Computed values

Within PET-OMAD-S+D3(BJ) (machine-learned potential), AuCl3 [P2_1/c] is found to have a volume of 23.7 Å³ per atom. Experiment gives it a volume of 26.81 Å³/atom (diffraction).